Computed values

1. tetragonal Ti-Ta-Nb-Ru compound Ti2TaNbRu4 [P4/mmm], (001) plane strained biaxially by +1.6%: PET-MAD-S 1.6 (machine-learned potential) strain energy 6.438 meV per atom, direction-averaged in-plane stress σ_ip (positive for tension) 4.311 GPa
2. monoclinic WMoTe4 (tungsten molybdenum telluride) [P21/m], (001) plane strained biaxially by +1.6%: PBE+D3(BJ) mean density of states in a window of roughly ±0.4 eV centred on E_F 0.344 states/eV per atom, strain energy 5.900 meV per atom, direction-averaged in-plane stress σ_ip (positive for tension) 2.472 GPa
3. Ge2PBr, 2D sheet: PET-OMAD-S (machine-learned potential) minimum optical phonon frequency ω_min at the Γ point (imaginary modes negative) 41.77 cm^-1
4. Co3PtSi4 [R3]: GFN1-xTB (tight binding) minimum optical phonon frequency ω_min at the Γ point (imaginary modes negative) 92.55 cm^-1
5. rhombohedral In2Ga3P5 (indium gallium phosphide) [R3m]: PBE ΔH_f -0.3 eV atom⁻¹
6. tetragonal BaCaTi2O6 (barium calcium titanium oxide) [P4/mmm], (001) plane strained biaxially by +1.5%: GLLB-SC (remark: doubtful) direction-averaged hole mass m_h (harmonic mean) 1.409 m0
7. orthorhombic Mn-Fe-Ni compound Mn2Fe3Ni3 [Pmm2]: PBEsol (remark: doubtful) mean density of states in a window of roughly ±0.2 eV centred on E_F 1.062 states/eV per atom, spin polarization around the Fermi energy 12.40 %, largest atomic spin magnetic moment 2.328 μ_B
8. Ni [Fm-3m]: PBE mean atomic volume 11 Å3/atom; vs experiment: volume = 10.94 Å³/atom (diffraction)
9. half-Heusler LuPtBi: PBE (remark: without LO-TO splitting) highest-frequency Γ mode without LO–TO splitting 120 cm^-1
10. tetragonal ZrH2, at a pressure of 4 GPa: r2SCAN mean density of states in a window of roughly ±0.2 eV centred on E_F 0.183 states/eV per atom
11. tetragonal Ca-Ti-Sn compound CaTi2Sn2 [P4/nmm]: PBEsol density 5.188 g cm⁻³, mean nearest-neighbour (NN) spacing 2.881 angstrom, a 4.319 angstrom, cell parameter along the c axis 12.81 angstrom, average Sn-site bond length (first coordination sphere) 2.894 angstrom
12. rhombohedral Al2PAs [R3m], +2.4% biaxial (0001) strain at constant perpendicular cell length: PBEsol total (electronic + ionic) dielectric constant 11
13. CoNi2Si6 [P-3m1], -0.75% biaxial strain in the (0001) plane: PBE a 3.792 angstrom, cell parameter along the c axis 9.373 angstrom, density 4.907 g cm⁻³, mean nearest-neighbour (NN) spacing 2.307 angstrom, minimum distance from Co to its nearest neighbors 2.287 angstrom, first-shell Co bond distance (max.) 2.311 angstrom
14. rhombohedral W-Mo compound WMo3 [R-3m]: PBE mean atomic volume 16 Å3/atom
15. monoclinic MgCdTe2 (magnesium cadmium telluride) [Cm]: PBEsol mean atomic volume 34 Å3/atom
16. Ti2YScO6 [P3m1]: PBE mean atomic volume 11 Å3/atom